orthorhombic MgSiN₂, temperature: 300, grain: 1000 by Boltzmann equation in PBEsol → mean lattice thermal conductivity at 300 K by the Boltzmann equation in PBEsol 52.49 W/(m K), lattice thermal conductivity in its worst direction at 300 K by the Boltzmann equation in PBEsol 47.96 W/(m K), ratio of the best direction's lattice thermal conductivity to the worst's at 300 K by the Boltzmann equation in PBEsol 1.15, mean width of the phonons, as a share of their frequency, at 300 K by the Boltzmann equation in PBEsol 0.44 %, share of the lattice thermal conductivity that is tunnelling between modes at 300 K by the Boltzmann equation in PBEsol 0.65 %, mean lattice thermal conductivity in grains of 1000 nm at 300 K by the Boltzmann equation in PBEsol 40.29 W/(m K) [experiment: thermal conductivity = 23 W/(m K) (ceramic, 300 K)]
tetragonal TiSn₄O₁₀ (P-42₁m, tetragonal), temperature: 300 by Boltzmann equation in PBEsol → mean lattice thermal conductivity at 300 K by the Boltzmann equation in PBEsol 5.97 W/(m K), lattice thermal conductivity in its worst direction at 300 K by the Boltzmann equation in PBEsol 5.06 W/(m K), ratio of the best direction's lattice thermal conductivity to the worst's at 300 K by the Boltzmann equation in PBEsol 1.27, mean width of the phonons, as a share of their frequency, at 300 K by the Boltzmann equation in PBEsol 3.01 %, share of the lattice thermal conductivity that is tunnelling between modes at 300 K by the Boltzmann equation in PBEsol 15.96 %
Ca2Ti3O8 (C2/m), temperature: 300 by Boltzmann equation in PBEsol → mean lattice thermal conductivity at 300 K by the Boltzmann equation in PBEsol 2.96 W/(m K), lattice thermal conductivity in its worst direction at 300 K by the Boltzmann equation in PBEsol 2.58 W/(m K), ratio of the best direction's lattice thermal conductivity to the worst's at 300 K by the Boltzmann equation in PBEsol 1.32, mean width of the phonons, as a share of their frequency, at 300 K by the Boltzmann equation in PBEsol 7.19 %, share of the lattice thermal conductivity that is tunnelling between modes at 300 K by the Boltzmann equation in PBEsol 26.33 %
orthorhombic Li₂GeO₃ (Cmc2₁, orthorhombic), temperature: 300 by Boltzmann equation in PBEsol → mean lattice thermal conductivity at 300 K by the Boltzmann equation in PBEsol 11.78 W/(m K), lattice thermal conductivity in its worst direction at 300 K by the Boltzmann equation in PBEsol 9.10 W/(m K), ratio of the best direction's lattice thermal conductivity to the worst's at 300 K by the Boltzmann equation in PBEsol 1.69, mean width of the phonons, as a share of their frequency, at 300 K by the Boltzmann equation in PBEsol 1.60 %, share of the lattice thermal conductivity that is tunnelling between modes at 300 K by the Boltzmann equation in PBEsol 2.91 %
half-Heusler TiNiSn, temperature: 300, grain: 20 by Boltzmann equation in PBEsol → mean lattice thermal conductivity at 300 K by the Boltzmann equation in PBEsol 17.34 W/(m K), lattice thermal conductivity in its worst direction at 300 K by the Boltzmann equation in PBEsol 17.34 W/(m K), ratio of the best direction's lattice thermal conductivity to the worst's at 300 K by the Boltzmann equation in PBEsol 1.00, mean width of the phonons, as a share of their frequency, at 300 K by the Boltzmann equation in PBEsol 0.60 %, share of the lattice thermal conductivity that is tunnelling between modes at 300 K by the Boltzmann equation in PBEsol 0.00 %, mean lattice thermal conductivity in grains of 20 nm at 300 K by the Boltzmann equation in PBEsol 4.15 W/(m K) [experiment: thermal conductivity = 6.9 W/(m K) (half-Heusler, 298 K, lattice part, as cast, electronic part subtracted by Wiedemann-Franz)]
epsilon-FeSi, temperature: 300 by Boltzmann equation in PBEsol → mean lattice thermal conductivity at 300 K by the Boltzmann equation in PBEsol 23.44 W/(m K), lattice thermal conductivity in its worst direction at 300 K by the Boltzmann equation in PBEsol 23.44 W/(m K), ratio of the best direction's lattice thermal conductivity to the worst's at 300 K by the Boltzmann equation in PBEsol 1.00, mean width of the phonons, as a share of their frequency, at 300 K by the Boltzmann equation in PBEsol 0.45 %, share of the lattice thermal conductivity that is tunnelling between modes at 300 K by the Boltzmann equation in PBEsol 0.58 % [experiment: thermal conductivity = 10 W/(m K) (298 K)]
spinel CoCr₂O₄ (Fd-3m, cubic), temperature: 300 by Boltzmann equation in PBEsol (remark: without scattering by spins) → mean lattice thermal conductivity at 300 K by the Boltzmann equation in PBEsol 31.14 W/(m K), lattice thermal conductivity in its worst direction at 300 K by the Boltzmann equation in PBEsol 31.14 W/(m K), ratio of the best direction's lattice thermal conductivity to the worst's at 300 K by the Boltzmann equation in PBEsol 1.00
cubic HgTe (F-43m, cubic), temperature: 300 by Boltzmann equation in PBEsol (remark: without scattering by electrons) → mean lattice thermal conductivity at 300 K by the Boltzmann equation in PBEsol 1.91 W/(m K), lattice thermal conductivity in its worst direction at 300 K by the Boltzmann equation in PBEsol 1.91 W/(m K), ratio of the best direction's lattice thermal conductivity to the worst's at 300 K by the Boltzmann equation in PBEsol 1.00 [experiment: thermal conductivity = 2 W/(m K) (sphalerite, 300 K)]
greenockite (CdS), temperature: 300 by Boltzmann equation in PBEsol → mean lattice thermal conductivity at 300 K by the Boltzmann equation in PBEsol 12.61 W/(m K), lattice thermal conductivity in its worst direction at 300 K by the Boltzmann equation in PBEsol 12.22 W/(m K), ratio of the best direction's lattice thermal conductivity to the worst's at 300 K by the Boltzmann equation in PBEsol 1.10, mean width of the phonons, as a share of their frequency, at 300 K by the Boltzmann equation in PBEsol 0.78 %, share of the lattice thermal conductivity that is tunnelling between modes at 300 K by the Boltzmann equation in PBEsol 0.33 % [experiment: thermal conductivity = 20 W/(m K) (283 K, handbook value)]
ilmenite-type CaSnO₃, temperature: 300, grain: 20 by Boltzmann equation in PBEsol → mean lattice thermal conductivity at 300 K by the Boltzmann equation in PBEsol 10.98 W/(m K), lattice thermal conductivity in its worst direction at 300 K by the Boltzmann equation in PBEsol 8.44 W/(m K), ratio of the best direction's lattice thermal conductivity to the worst's at 300 K by the Boltzmann equation in PBEsol 1.45, mean width of the phonons, as a share of their frequency, at 300 K by the Boltzmann equation in PBEsol 1.60 %, share of the lattice thermal conductivity that is tunnelling between modes at 300 K by the Boltzmann equation in PBEsol 3.00 %, mean lattice thermal conductivity in grains of 20 nm at 300 K by the Boltzmann equation in PBEsol 3.78 W/(m K) [experiment: CaSnO3 (Pnma): thermal conductivity = 0.0327 W/(cm K) (318.7 K, specimen density 5.08 g/cm3, 0.57% water absorption)]
Sr2GeSe4 (Ama2), temperature: 300 by Boltzmann equation in PBEsol → mean lattice thermal conductivity at 300 K by the Boltzmann equation in PBEsol 0.531 W/(m K), lattice thermal conductivity in its worst direction at 300 K by the Boltzmann equation in PBEsol 0.49 W/(m K), ratio of the best direction's lattice thermal conductivity to the worst's at 300 K by the Boltzmann equation in PBEsol 1.21, mean width of the phonons, as a share of their frequency, at 300 K by the Boltzmann equation in PBEsol 4.42 %, share of the lattice thermal conductivity that is tunnelling between modes at 300 K by the Boltzmann equation in PBEsol 33.09 %
perovskite SrBiO₃, temperature: 300 by Boltzmann equation in PBEsol → mean lattice thermal conductivity at 300 K by the Boltzmann equation in PBEsol 1.78 W/(m K), lattice thermal conductivity in its worst direction at 300 K by the Boltzmann equation in PBEsol 1.72 W/(m K), ratio of the best direction's lattice thermal conductivity to the worst's at 300 K by the Boltzmann equation in PBEsol 1.08, mean width of the phonons, as a share of their frequency, at 300 K by the Boltzmann equation in PBEsol 6.30 %, share of the lattice thermal conductivity that is tunnelling between modes at 300 K by the Boltzmann equation in PBEsol 29.42 %